First-principles data

KPtSi2P (space group I4mm) by PBEsol -> computed band gap 0.00 eV
tetragonal bismuth chloride oxide (BiOCl) (space group P4/ncc, #130) by HSE06 -> computed band gap 3.75 eV; vs experiment: BiOCl (P4/nmm): band gap 3.29 eV (powder, optical absorption edge)
monoclinic Mg$_2$Pt$_3$O$_8$ (space group C2/m, #12) by DD-r2SCANH with spin-orbit coupling -> computed band gap 3.47 eV
PaTa2B3O12 (space group C2/c) by HSE06 -> computed band gap 4.81 eV
rhombohedral NaHf$_3$Pt$_3$CuSn$_2$Sb$_2$ (space group R3m, #160) by r2SCAN -> computed band gap 0.47 eV
monoclinic BFO (BiFeO$_3$) (space group Cc, #9) by HSE06 -> computed band gap 3.35 eV
monoclinic SbS$_2$ (space group C2/m, #12) by r2SCAN+rVV10 -> computed band gap 1.30 eV
Cr3Co2SiN (space group Fd-3m) by r2SCAN -> computed band gap 0.00 eV
rhombohedral Pb$_7$Mn$_2$Si$_6$O$_{21}$ (space group R3c, #161) by HSE06 -> computed band gap 3.94 eV
orthorhombic SrYbHf$_2$O$_6$ (space group Pmn2$_1$, #31) by r2SCAN -> computed band gap 0.61 eV
GdScRuB6 (space group Pbam) by HSE06 -> computed band gap 0.00 eV
trigonal Bi$_4$CdS$_7$ (space group P-3m1, #164) by HSE06 -> computed band gap 1.35 eV
Tl2CdSiS4 (space group I-42m) by G0W0 with spin-orbit coupling -> computed band gap 1.85 eV
orthorhombic PaRuGe (space group Pnma, #62) by r2SCAN -> computed band gap 0.00 eV
tetragonal CsGa$_2$Al$_2$Sb$_3$Te$_2$ (space group P-4m2, #115) by HSE06 -> computed band gap 1.40 eV
monoclinic Na$_3$Mg$_3$Sc$_3$TeSe$_8$ (space group Cm, #8) by r2SCAN -> computed band gap 1.73 eV
orthorhombic CuPd$_3$O$_4$ (space group Cmmm, #65) by HSE06 -> computed band gap 1.24 eV
orthorhombic LiCaN (space group Pna2$_1$, #33) by r2SCAN -> computed band gap 2.21 eV
monoclinic Ga$_3$AsS$_3$ (space group Cm, #8) by DD-RSH-CAM with spin-orbit coupling -> computed band gap 2.25 eV
YBiO3 (space group Pnma) by HSE06+D3 -> computed band gap 3.66 eV; vs experiment: YBiO3 (defective fluorite-type cubic, Fm-3m): smallest direct gap 3.6 eV (film, spectroscopic ellipsometry and optical transmission)
tetragonal Fe$_2$Co$_3$Al (space group P4/mmm, #123) by r2SCAN -> computed band gap 0.00 eV
rhombohedral LuHfHO$_3$ (space group R3m, #160) by DD-r2SCANH with spin-orbit coupling -> computed band gap 6.05 eV
orthorhombic ordered ZnSe$_{0.25}$S$_{0.75}$ (space group Amm2, #38) by HSE06 -> computed band gap 3.10 eV
tetragonal NaCuB$_3$Se (space group I4/mmm, #139) by HSE06 -> computed band gap 1.18 eV
monoclinic La$_2$BeO$_4$ (space group P2$_1$/c, #14) by HSE06 -> computed band gap 5.55 eV
trigonal Mg$_2$Hf(CN$_2$)N$_2$ (space group P-3m1, #164) by DD-r2SCANH with spin-orbit coupling -> computed band gap 3.39 eV
rhombohedral BiInS$_2$ (space group R-3m, #166) by HSE06 (remark: without spin-orbit coupling) -> computed band gap 0.00 eV
Cu6WO12 (space group R-3) by HSE06 -> computed band gap 1.05 eV
orthorhombic actinium(III) oxide (Ac$_2$O$_3$) (space group Cmcm, #63) by HSE06 -> computed band gap 4.77 eV
monoclinic Be$_2$Si$_2$AsP$_3$ (space group C2, #5) by HSE06 -> computed band gap 1.65 eV
monoclinic NaCdBS$_3$ (space group Cc, #9) by DD-RSH-CAM with spin-orbit coupling -> computed band gap 4.45 eV
orthorhombic CsNiO$_2$ (space group Cmce, #64) by r2SCAN+U -> computed band gap 1.57 eV